Calculated properties

formula  symmetry  case  theory  remark  result  lab value
fluorite-type PtAl2  Fm-3m  (111) surface, 13.6 Å film  DFT-PBEsol  doubtful  density of states within about 0.2 eV of the Fermi energy 0.444 states/eV per atom  -
alpha-BeCl2  Ibam, no. 72  -  r2SCAN+D3(BJ)  -  lattice parameter along the a axis 5.144 angstrom; b-axis length 9.684 angstrom; c lattice constant 5.201 angstrom  a = 5.285, b = 9.807, c = 5.227 Å (diffraction, on the paper's own axes)
SiC(11-20) slab  P6_3/mmc, no. 194  5.7 Å slab  revPBE  doubtful  E_vac − EF 5.8 eV  SiC (4H, P63mc): work function 4.5 eV
corundum-type In2O3  R-3c  neutral In vacancy, 30-atom cell  DFT-PBEsol  -  M_tot per cell 2.999 μB; largest local magnetic moment (spin contribution) 0.484 μB  -
MgZnO2 (magnesium zinc oxide)  R-3m, no. 166  (11-20) facet, 4.5 Å slab  DFT-PBEsol  -  surface energy per unit area 2.0 J/m^2  -
W3MoO12  P4  Nb substituting for W (site 3 of 3), 1 in 6  DFT-PBE  -  lattice parameter along the a axis 5.370 angstrom; c lattice constant 8.076 angstrom; doped-site bond distance d_avg, averaged over the 5 nearest neighbours 1.934 angstrom; change in cell volume per atom 2.638 %  -
Ta(001) slab  Im-3m, no. 229  14.8 Å slab  EAM (force field)  -  surface energy per unit area 2.3 J/m^2  Ta (bcc, Im-3m): mean surface energy 2.8 J/m²
TiSnS4 (titanium tin sulfide)  C2/m, no. 12  -  PBE+D3(BJ)  -  formation energy -0.9 eV atom⁻¹  -
HgZnSeTe  R3m  Cu substituting for Hg, 1 in 7  hybrid DFT (HSE06)  doubtful: the step to a band edge, which was taken from another method's bands, may not hold here  calculated electronic gap between occupied and empty levels 0.045 eV  -
Ga6Se3TeS2  -  atomically thin sheet  DFT-PBEsol  doubtful: the cell and its end members may not have kept one structure  enthalpy of mixing from the two-dimensional end members Ga2SeS and Ga2SeTe of the same structure type -9.068 meV/atom  -
Sn3CuO4 (tin copper oxide)  P4mm, no. 99  -  PBE+D3(BJ)+U  -  density of states within about 0.4 eV of the Fermi energy 0.194 states/eV per atom  -
GeSi3  Pmc2_1, no. 26  In_Ge defect, substituted fraction x = 1/8  DFT (r2SCAN)  -  lattice parameter along the a axis 3.861 angstrom; b-axis length 6.739 angstrom; c lattice constant 6.448 angstrom; doped-site bond distance d_avg, averaged over the 4 nearest neighbours 2.542 angstrom; change in cell volume per atom 1.428 %  -
Ge2Sb4SeSTe6  -  sheet  DFT-PBEsol  -  enthalpy of mixing from the two-dimensional end members GeSb2SeTe3 and GeSb2STe3 of the same structure type 1.054 meV/atom  -
Cs2Pb2Cl3IBr2  Pmm2, no. 25  -  DFT-PBEsol  -  formation energy -1.4 eV atom⁻¹  -
BaSrTi2O6  P4mm  -  DFT-PBE  -  lattice parameter along the a axis 3.968 angstrom; c lattice constant 8.166 angstrom  -
Fe2CoPt2Mn2Ni  C2/m, no. 12  -  RPBE  -  density of states within about 0.4 eV of the Fermi energy 1.058 states/eV per atom; DOS spin polarization near EF -35.29 %; largest local magnetic moment (spin contribution) 3.406 μB  -
Si3C2Ge(110) slab  C222_1, no. 20  4.5 Å slab  HSE03  doubtful: the step to a band edge, which was taken from another method's bands, may not hold here  VBM depth below vacuum 4.3 eV  -
SnGeTeSe  Cm, no. 8  -  DFT (r2SCAN)  -  average distance between Te and its 6 nearest neighbours 3.098 angstrom; average distance between Se and its 6 nearest neighbours 3.047 angstrom  -
KSn2AsBr2  P-6m2, no. 187  -  PET-OMAD-S (machine-learned potential)  -  bulk modulus 31 GPa  -
K3P  P63/mmc  (0001) surface, 15.2 Å film  DFT-PBEsol  -  CBM depth below vacuum 1.9 eV  -
cubic K2SiF6  Fm-3m, no. 225  neutral V_F defect, supercell of 36 atoms  DFT-PBEsol  -  mean radial displacement of the defect's first coordination shell (positive outward) -0.059 angstrom; max. displacement of host atoms 0.060 angstrom  -
Al5PAs4  Imm2, no. 44  -  DFT-PBEsol  -  volume 22 A^3/atom  -
In2Ga3AlN6 (indium gallium aluminum nitride)  P3m1, no. 156  -  r2SCAN+D3(BJ)  doubtful: it includes the strain energy of another functional's geometry  formation energy -0.6 eV atom⁻¹  -
Ti-Al compound TiAl  P-3m1, no. 164  (10-10) facet, 10.2 Å slab  DFT (LDA)  doubtful: it includes the strain energy of another functional's geometry  surface energy per unit area 1.7 J/m^2  -
WMoNi4  C2/m  -  PET-OMat-S (machine-learned potential)  -  formation energy -0.1 eV atom⁻¹  -
InAlN2 (indium aluminum nitride)  I-42d, no. 122  (110) facet, 6.6 Å slab  DFT (LDA)  -  VBM depth below vacuum 5.5 eV  -
orthorhombic MgSiN2  Pna21  (100) surface, 10.6 Å film  DFT-PBE  -  VBM depth below vacuum 4.8 eV  -
Au-In compound AuIn4  Ccce, no. 68  (110) facet, 5.7 Å slab  DFT-PBE  -  average nearest-neighbour interatomic distance 2.837 angstrom; geometric slab thickness excluding atomic radii 3.362 angstrom; shortest interatomic distance 2.781 angstrom  -
Li-Mg compound LiMg7  P-6m2, no. 187  Si_Mg defect (site 1 of 4), substituted fraction x = 1/28  DFT-PBEsol  -  density of states within about 0.4 eV of the Fermi energy 0.402 states/eV per atom  -
Ti4MoN5 (titanium molybdenum nitride)  C2/m, no. 12  -  DFT-PBEsol  -  lattice parameter along the a axis 9.929 angstrom; b-axis length 2.966 angstrom; c lattice constant 7.348 angstrom  -
Cr2CO  P-6m2, no. 187  -  AM05  doubtful: it includes the strain energy of another functional's geometry  formation energy -0.7 eV atom⁻¹  -
ZrVN2 (zirconium vanadium nitride)  P-3m1, no. 164  Ti_Zr defect, 1 in every 9, with -4.5% equibiaxial strain parallel to (0001) in the ordered crystal's frame  DFT-PBEsol  -  substitution energy E_sub -0.7 eV  -